Formula & Space group & Functional & Result & experiment \\
\hline
beta-Cs$_2$SO$_4$ & - & revPBE & cell length a 8.979 Å; unit cell dimension b 6.414 Å; unit-cell edge length c 11.485 Å & a = 8.218, b = 6.244, c = 10.916 Å (diffraction, on the paper's own axes) \\
alpha-Bi$_2$O$_5$Se & - & PBE & cell length a 11.691 Å; unit cell dimension b 16.716 Å; unit-cell edge length c 5.572 Å & a = 11.425, b = 16.244, c = 5.487 Å (293 K, diffraction, on the paper's own axes) \\
α-MoSi$_2$ & - & r2SCAN & cell length a 3.204 Å; unit-cell edge length c 7.822 Å & a = 3.2, c = 7.861 Å (tetragonal CaC2 type) \\
diopside (MgCaSi$_2$O$_6$) & - & PBE0 & cell length a 9.782 Å; unit cell dimension b 8.938 Å; unit-cell edge length c 5.269 Å; β 106.26 deg & a = 9.752, b = 8.926, c = 5.248 Å (powder XRD, on the paper's own axes) \\
eta-AuSn4 & Ccce & vdW-DF3-opt2 & cell length a 6.606 Å; unit cell dimension b 11.833 Å; unit-cell edge length c 6.581 Å & a = 6.516 Å (298 K, Bond X-ray diffractometry, on the paper's own axes) \\
K$_2$B$_4$O$_7$ & P$\bar{1}$ & revPBE & cell length a 6.651 Å; unit cell dimension b 9.973 Å; unit-cell edge length c 10.665 Å; unit-cell parameter α 89.01 deg; β 77.30 deg; angle between the a and b axes 78.96 deg & - \\
cubic Rb$_2$TeBr$_6$ & - & PBEsol & cell length a 10.708 Å & a = 10.774 Å (synchrotron powder X-ray diffraction) \\
MoAg$_2$O$_4$ & Fd$\bar{3}$m & vdW-DF3-opt2 & cell length a 9.297 Å & a = 9.26 Å (spinel) \\
SnCs$_2$P$_2$Se$_6$ & P2$_1$/c & PBEsol & cell length a 10.122 Å; unit cell dimension b 12.963 Å; unit-cell edge length c 10.882 Å; β 94.17 deg & - \\
rock-salt BaS & Fm$\bar{3}$m & optB86b-vdW & cell length a 6.366 Å & a = 6.38 Å (cF8) \\
ulexite (NaCaB$_5$O$_6$(OH)$_6$·5H$_2$O) & - & B3LYP & cell length a 6.736 Å; unit cell dimension b 8.903 Å; unit-cell edge length c 13.004 Å; unit-cell parameter α 105.08 deg; β 90.28 deg; angle between the a and b axes 109.59 deg & - \\
hexagonal Laves phase Os$_2$Sc & - & r2SCAN & cell length a 5.188 Å; unit-cell edge length c 8.499 Å & a = 5.179, c = 8.484 Å (hexagonal Laves C14, MgZn2-type, 300 K, powder XRD) \\